DFT results

MACE-MPA-0 (machine-learned potential) gives TiSc2SiO7 [Cm, monoclinic] a G_VRH of 58.26 GPa, a Hill Young's modulus E_H of 153.2 GPa, a highest phonon frequency at q = 0 for the cell used in the calculation of 923.6 cm^-1 and an alloy formation enthalpy from the C2/m parent compounds Sc2Si2O7 and Sc2Ti2O7 of 11.66 meV per atom.
PBEsol gives the (11-20) surface plane of BiPbAg2Li4 [R3m, rhombohedral] (film thickness 9.4 Å) a specific surface energy of 0.6 J/m^2.
PBE+D3(BJ) gives GaSe [Cm, monoclinic] a V/N of 24 Å^3/atom. In the lab, GaSe (P63/mmc) shows a volume of 24.24 Å³/atom (diffraction).
PBE predicts that the (001) surface plane of rock-salt CdS (film thickness 13.6 Å) (remark: doubtful: it includes the strain energy of another functional's geometry) has a specific surface energy of 0.2 J/m^2.
PBEsol gives a neutral Pb vacancy in cubic perovskite PbSnO3 [Pm-3m] (40-atom cell) a mean outward relaxation of the nearest neighbours around the defect of 0.157 Å and a largest host-atom relaxation distance of 0.157 Å.
PET-OMat-S (machine-learned potential) predicts that Hf3C2N [Immm, orthorhombic] has a V/N of 12 Å^3/atom.
PBEsol gives the (11-20) surface plane of YAlO3 [P3m1, trigonal] (film thickness 6.6 Å) a mean nearest-neighbour (NN) spacing of 1.875 Å, a slab thickness between the outermost nuclei of 5.276 Å and a minimum interatomic distance of 1.748 Å.
PBEsol predicts that the (100) surface plane of Sn2SSe [Pmn2_1, orthorhombic] (film thickness 8.2 Å) has a conduction band minimum below the vacuum level of 4.2 eV.
PBEsol gives the (010) surface of Ga2AsP [Cm] (17.6 Å film) an E_vac − E_VBM of 5.0 eV.
LDA predicts that neutral Ti_{Ba} in MoTiBa2O6 [P4/mmm, tetragonal] (calculated in a cell of 30 atoms) has a density of states N(E) averaged over approximately E_F ± 0.4 eV of 0.394 states/eV per atom.
SevenNet-0 (machine-learned potential) gives N_{H} in ε-ZrH2 [I4/mmm, tetragonal] (1 in every 32 substituted) a substitution energy of -0.7 eV.
MACE-MPA-0 (machine-learned potential) gives the (110) surface plane of beta-AlNi (film thickness 16.4 Å) a specific surface energy of 1.6 J/m^2.
rSCAN gives NbTaYLaO8 [C2, monoclinic] a calculated band gap of 4.2 eV.
PBE predicts that Al_{Mn} in a sheet of Bi2MnTe4 (1 in every 4 substituted) (remark: doubtful: the moment doesn't fit the electron count, so bands are partly filled on this k-mesh) has a net magnetic moment of the simulation cell (spin only) of 14.22 μ_B and a highest spin magnetic moment among all atomic sites of 4.054 μ_B.
PBE gives AlCo [R-3m, rhombohedral] a V/N of 12 Å^3/atom.
PBE+D3(BJ) gives an atomically thin sheet of MoWTe4 [Cm, monoclinic] (thickness of 2 layers) (remark: doubtful) a conduction band minimum below the vacuum level of 3.7 eV.